Calculated properties

Formula	Symmetry	System	Theory	Remark	Calculated electronic band gap [eV]	measured
cubic TiO₂ (titanium oxide)	Fd3̄m	-	HSE06	-	3.19	TiO2 (phase not stated): band gap = 3.2 eV (bulk)
orthorhombic KBeN (potassium beryllium nitride)	Cmce	-	PBEsol	-	1.54	-
monoclinic SnSiO₄	P2₁	-0.5% biaxial strain in the (010) plane	HSE06@PBE	-	4.23	-
rhombohedral GeZnO₂	R3̄m	-	PBE0	-	1.87	-
rhombohedral SbI₃	-	+1% biaxial strain in the (0001) plane	PBE	-	1.98	unstrained SbI3 (R-3): band gap = 2.1 eV (single crystal, 295 K, optical absorption)
trigonal K₂PtC₂ (potassium platinum carbide)	P3̄m1	-	LDA	-	0.88	-
orthorhombic NbTaSrLi₂S₇	Cmmm	-	HSE03	doubtful: the step to a band edge, which was taken from another method's bands, may not hold here	0.00	-
monoclinic Fe₂PtNi₂ intermetallic	Cm	-1.5% biaxial strain in the (001) plane	PBEsol	-	0.00	-